[r2SCAN] BiRhO₃(010) slab (Cmcm): vacuum work function = 4.06 eV
[the study of a defect (r2SCAN+rVV10, along one configuration coordinate)] BiW₂S₄Cl₃ (P312), P atom occupying a S lattice site: width of the acceptor-related luminescence band at room temperature = 0.16 eV
[r2SCAN] Hf4C3O (Cmmm): magnetization M = 0.00 μB/atom
[r2SCAN+rVV10] CsCu₇(001) slab (C2/m): specific surface energy = 0.09 J m⁻²
[HSE06] GdIn7Se20 (P1): calculated smallest valence-to-conduction band separation at the same k-point = 2.02 eV
[r2SCAN] Zn₃V₂O₈ (P2₁/c): bulk modulus B0 = 67 GPa; vs experimental value: Zn3V2O8 (orthorhombic ambient phase, Cmce): bulk modulus 120 GPa (300 K, high-pressure synchrotron powder XRD)
[r2SCAN] Fe₃Co(100) slab (P4/mmm), slab: large: E_ads(H) from r2SCAN = -0.77 eV, E_ads(N) from r2SCAN = -1.06 eV, hydrogen adsorption energy minus nitrogen adsorption energy with the r2SCAN meta-GGA functional = 0.29 eV
[r2SCAN] Fe₆Rh₇Ga (R3̄): magnetization M = 1.90 μB/atom